Computed values

| Formula | Symmetry | Case | Theory | Remark | Result | expt. |
|---|---|---|---|---|---|---|
| cuprite copper(I) oxide | - | - | MACE-MPA-0 (machine-learned potential) | - | modulus of rigidity (Hill average) 8.61 GPa; Young's modulus (Voigt–Reuss–Hill average) 25.21 GPa; elastic stiffness c11 130.9 GPa; elastic stiffness c12 107.3 GPa; elastic stiffness c44 6.96 GPa; Hill-averaged Poisson ratio 0.464 | shear modulus = 10.35 GPa (cuprite), Young's modulus = 30.12 GPa (cuprite), C11 = 126.1 GPa (cuprite, 293 K), C12 = 108.6 GPa (cuprite, 293 K), C44 = 12.14 GPa (293 K, ultrasonic pulse echo), Poisson's ratio = 0.454 (single crystal, ultrasonic) |
| cubic lanthanum hexaboride | Pm-3m | using the CaB6 cell parameters | MACE-MPA-0 (machine-learned potential) | - | modulus of rigidity (Hill average) 107.0 GPa; Young's modulus (Voigt–Reuss–Hill average) 275.2 GPa; elastic stiffness c11 437.6 GPa; elastic stiffness c12 101.7 GPa; elastic stiffness c44 78.54 GPa; Hill-averaged Poisson ratio 0.285 | unstrained LaB6 (Pm-3m): Young's modulus = 479 GPa (298 K), C11 = 474 GPa (single crystal, 200 K, ultrasonic), C12 = 18.2 GPa (single crystal, 300 K, sound velocity), C44 = 84 GPa (single crystal, 200 K, ultrasonic), Poisson's ratio = 0.2 |
| HfZr2Se6 | C2/m | - | SevenNet-l3i5+D3(BJ) (machine-learned potential) | - | modulus of rigidity (Hill average) 21.01 GPa; Young's modulus (Voigt–Reuss–Hill average) 53.20 GPa; Hill-averaged Poisson ratio 0.266 | - |
| IrNi2Cu2 | R-3m | - | PET-OMat-S (machine-learned potential) | - | modulus of rigidity (Hill average) 88.25 GPa; Young's modulus (Voigt–Reuss–Hill average) 229.5 GPa; elastic stiffness c11 346.2 GPa; elastic stiffness c12 134.2 GPa; elastic stiffness c13 112.7 GPa; elastic stiffness c33 317.8 GPa | - |
| silicon-III | - | - | SCC-DFTB (tight binding) | - | modulus of rigidity (Hill average) 55.54 GPa; Young's modulus (Voigt–Reuss–Hill average) 140.7 GPa; total energy with respect to the diamond structure 202.7 meV/atom; Hill-averaged Poisson ratio 0.267; estimated Vickers hardness (empirical correlation) 8.386 GPa; longitudinal wave speed cL in a polycrystal 8.327 km/s | Si (Fd-3m): shear modulus = 66.6 GPa (isotropic aggregate from single-crystal elastic constants), Young's modulus = 162 GPa, Vickers hardness = 11.7 GPa (175 g load), longitudinal speed of sound = 8.97 km/s; Si (diamond, Fd-3m): Poisson's ratio = 0.22 (single crystal) |
| triclinic GaSc2YN4 | P1 | - | PET-OMat-S (machine-learned potential) | - | modulus of rigidity (Hill average) 98.61 GPa; Young's modulus (Voigt–Reuss–Hill average) 240.0 GPa; Hill-averaged Poisson ratio 0.217; longitudinal wave speed cL in a polycrystal 7.279 km/s; polycrystalline shear wave velocity 4.376 km/s; elastic Debye temperature θD 624.6 K | - |
| trigonal Al3AsSb2 | P3m1 | - | MACE-MPA-0 (machine-learned potential) | - | modulus of rigidity (Hill average) 26.25 GPa; Young's modulus (Voigt–Reuss–Hill average) 68.26 GPa; elastic stiffness c11 95.64 GPa; elastic stiffness c12 37.67 GPa; elastic stiffness c13 35.10 GPa; elastic stiffness c33 105.4 GPa | - |
| In2GaPSb2 | P3m1 | on the lattice of In2GaAsSb2 | PBE | - | modulus of rigidity (Hill average) 23.42 GPa; Young's modulus (Voigt–Reuss–Hill average) 58.07 GPa; elastic stiffness c11 70.26 GPa; elastic stiffness c12 22.49 GPa; elastic stiffness c13 17.23 GPa; elastic stiffness c33 80.34 GPa | - |
| trigonal lanthanum lutetium oxide | P3m1 | - | PBEsol | - | modulus of rigidity (Hill average) 30.29 GPa; Young's modulus (Voigt–Reuss–Hill average) 84.64 GPa; elastic stiffness c11 225.2 GPa; elastic stiffness c12 157.6 GPa; elastic stiffness c13 90.87 GPa | - |
| hexagonal BeInAs | P63/mmc | - | PBEsol | doubtful | modulus of rigidity (Hill average) 28.01 GPa; Young's modulus (Voigt–Reuss–Hill average) 72.29 GPa; elastic stiffness c11 131.9 GPa; elastic stiffness c12 54.19 GPa; elastic stiffness c13 24.44 GPa; elastic stiffness c33 77.22 GPa | - |
| orthorhombic VHfN2 | Pmmm | - | SevenNet-0 (machine-learned potential) | - | modulus of rigidity (Hill average) 57.32 GPa; Young's modulus (Voigt–Reuss–Hill average) 161.2 GPa; Hill-averaged Poisson ratio 0.406; longitudinal wave speed cL in a polycrystal 5.979 km/s; polycrystalline shear wave velocity 2.375 km/s; elastic Debye temperature θD 365.6 K | - |
| trigonal ordered AlAs0.5Sb0.5 | P3m1 | - | LDA | - | modulus of rigidity (Hill average) 32.78 GPa; Young's modulus (Voigt–Reuss–Hill average) 83.91 GPa; elastic stiffness c11 111.1 GPa; elastic stiffness c12 43.02 GPa; elastic stiffness c13 32.93 GPa | - |
| tetragonal NiPt2Fe2 | I4mm | - | PET-OMat-S (machine-learned potential) | - | modulus of rigidity (Hill average) 44.99 GPa; Young's modulus (Voigt–Reuss–Hill average) 125.2 GPa; elastic stiffness c11 235.6 GPa; elastic stiffness c12 155.2 GPa; elastic stiffness c13 187.2 GPa; elastic stiffness c33 200.3 GPa | - |
| Pb2CGe | P3m1 | - | PBE | - | modulus of rigidity (Hill average) 19.52 GPa; Young's modulus (Voigt–Reuss–Hill average) 51.56 GPa; elastic stiffness c11 71.87 GPa; elastic stiffness c12 37.06 GPa; elastic stiffness c13 31.20 GPa; elastic stiffness c33 90.01 GPa | - |
| hexagonal HfSiC2 | P63mc | - | SevenNet-0 (machine-learned potential) | - | modulus of rigidity (Hill average) 68.29 GPa; Young's modulus (Voigt–Reuss–Hill average) 183.2 GPa; elastic stiffness c11 313.1 GPa; elastic stiffness c12 146.3 GPa; elastic stiffness c13 145.7 GPa; elastic stiffness c33 244.4 GPa | - |
| monoclinic Hf2In2O7 | C2/m | - | SevenNet-l3i5 (machine-learned potential) | - | modulus of rigidity (Hill average) 28.73 GPa; Young's modulus (Voigt–Reuss–Hill average) 79.09 GPa; Hill-averaged Poisson ratio 0.376; longitudinal wave speed cL in a polycrystal 4.630 km/s; polycrystalline shear wave velocity 2.061 km/s; elastic Debye temperature θD 277.1 K | - |
| trigonal Cu5MgO6 | P3m1 | - | MACE-MPA-0 (machine-learned potential) | - | modulus of rigidity (Hill average) 18.78 GPa; Young's modulus (Voigt–Reuss–Hill average) 53.73 GPa; elastic stiffness c11 163.7 GPa; elastic stiffness c12 134.5 GPa; elastic stiffness c13 102.7 GPa; elastic stiffness c33 156.7 GPa | - |
| cubic iron | Im-3m | - | PET-OMat-S (machine-learned potential) | - | modulus of rigidity (Hill average) 81.40 GPa; Young's modulus (Voigt–Reuss–Hill average) 199.9 GPa; elastic stiffness c11 203.6 GPa; elastic stiffness c12 81.94 GPa; elastic stiffness c44 98.91 GPa | shear modulus = 80.26 GPa (298 K), Young's modulus = 207 GPa (annealed), C11 = 237 GPa (α, single crystal), C12 = 134.6 GPa (α, bcc, single crystal, 300 K), C44 = 121.9 GPa (measured constants extrapolated to 0 K) |
| cubic lanthanum arsenide | F-43m | - | SevenNet-0 (machine-learned potential) | - | modulus of rigidity (Hill average) 8.88 GPa; Young's modulus (Voigt–Reuss–Hill average) 25.20 GPa; ΔE relative to the B1 phase 467.3 meV/atom | - |
| monoclinic RbCs5Br6 | P2/m | - | PBE | - | modulus of rigidity (Hill average) 6.64 GPa; Young's modulus (Voigt–Reuss–Hill average) 16.92 GPa | - |
| tetragonal Fe2Ba3O5S | P4/mmm | - | MACE-MPA-0 (machine-learned potential) | - | modulus of rigidity (Hill average) 30.38 GPa; Young's modulus (Voigt–Reuss–Hill average) 80.56 GPa; elastic stiffness c11 138.2 GPa; elastic stiffness c12 77.30 GPa; elastic stiffness c13 40.53 GPa; elastic stiffness c33 114.8 GPa | - |
| In4PSb3 | Pmm2 | - | PBEsol | - | modulus of rigidity (Hill average) 22.72 GPa; Young's modulus (Voigt–Reuss–Hill average) 58.72 GPa; Hill-averaged Poisson ratio 0.292; estimated Vickers hardness (empirical correlation) 3.431 GPa; longitudinal wave speed cL in a polycrystal 3.740 km/s; polycrystalline shear wave velocity 2.027 km/s | - |
| face-centered cubic aluminum | - | - | MACE-MPA-0 (machine-learned potential) | - | modulus of rigidity (Hill average) 27.56 GPa; Young's modulus (Voigt–Reuss–Hill average) 74.33 GPa; elastic stiffness c11 115.0 GPa; elastic stiffness c12 65.05 GPa; elastic stiffness c44 29.42 GPa | shear modulus = 26 GPa (bulk), Young's modulus = 70 GPa (thin rod), C11 = 106.75 GPa (single crystal, 298 K), C12 = 62 GPa (fcc, single crystal, 298 K), C44 = 28.5 GPa (single crystal, 293 K, ultrasonic) |
| cubic TlKO2 | Fd-3m | - | PET-OMat-S (machine-learned potential) | - | modulus of rigidity (Hill average) 6.97 GPa; Young's modulus (Voigt–Reuss–Hill average) 19.86 GPa; elastic stiffness c11 44.92 GPa; elastic stiffness c12 42.92 GPa; elastic stiffness c44 18.72 GPa | - |
| trigonal VMnAsSb | P3m1 | - | PET-OMat-S (machine-learned potential) | - | modulus of rigidity (Hill average) 37.45 GPa; Young's modulus (Voigt–Reuss–Hill average) 94.79 GPa; elastic stiffness c11 85.84 GPa; elastic stiffness c12 39.08 GPa; elastic stiffness c13 74.18 GPa; elastic stiffness c33 132.1 GPa | - |
| B2 RuAl | Pm-3m | using the TiRu cell parameters | PET-OMat-S (machine-learned potential) | - | modulus of rigidity (Hill average) 75.49 GPa; Young's modulus (Voigt–Reuss–Hill average) 192.5 GPa; elastic stiffness c11 214.8 GPa; elastic stiffness c12 106.4 GPa; elastic stiffness c44 94.29 GPa; Hill-averaged Poisson ratio 0.275 | unstrained RuAl (Pm-3m): shear modulus = 106 GPa (polycrystal, experimental column of Table 8), Young's modulus = 267 GPa, Poisson's ratio = 0.28 (polycrystal, experimental column of Table 8) |
| tetragonal ordered Mg0.2Hg0.8S | I-4m2 | - | MACE-MPA-0 (machine-learned potential) | - | modulus of rigidity (Hill average) 15.64 GPa; Young's modulus (Voigt–Reuss–Hill average) 42.41 GPa; elastic stiffness c11 76.73 GPa; elastic stiffness c12 27.63 GPa; elastic stiffness c13 43.58 GPa; elastic stiffness c33 58.80 GPa | - |
| orthorhombic ordered CsPbCl2.5Br0.5 | Cmmm | - | PET-OMat-S (machine-learned potential) | - | modulus of rigidity (Hill average) 7.53 GPa; Young's modulus (Voigt–Reuss–Hill average) 20.13 GPa; Hill-averaged Poisson ratio 0.337; longitudinal wave speed cL in a polycrystal 2.761 km/s; polycrystalline shear wave velocity 1.368 km/s; elastic Debye temperature θD 135.2 K | - |
| hexagonal BiAuBa | P63/mmc | - | PBEsol | - | modulus of rigidity (Hill average) 24.29 GPa; Young's modulus (Voigt–Reuss–Hill average) 61.81 GPa; elastic stiffness c11 104.1 GPa; elastic stiffness c12 52.43 GPa; elastic stiffness c13 21.69 GPa; elastic stiffness c33 50.17 GPa | - |
| tetragonal Sn3Mg5Na2 | I4/mmm | - | PET-OMAD-S (machine-learned potential) | - | modulus of rigidity (Hill average) 11.11 GPa; Young's modulus (Voigt–Reuss–Hill average) 29.27 GPa; elastic stiffness c11 46.34 GPa; elastic stiffness c12 9.28 GPa; elastic stiffness c13 22.07 GPa; elastic stiffness c33 42.87 GPa | - |
| CdInS2Br | C2/m | - | PET-OMAD-S (machine-learned potential) | - | modulus of rigidity (Hill average) 20.19 GPa; Young's modulus (Voigt–Reuss–Hill average) 51.59 GPa; Hill-averaged Poisson ratio 0.278; longitudinal wave speed cL in a polycrystal 3.557 km/s; polycrystalline shear wave velocity 1.974 km/s; elastic Debye temperature θD 227.6 K | - |
| orthorhombic ordered PbS0.25Se0.75 | Pmmm | - | PET-OMAD-S (machine-learned potential) | - | modulus of rigidity (Hill average) 22.79 GPa; Young's modulus (Voigt–Reuss–Hill average) 59.16 GPa | - |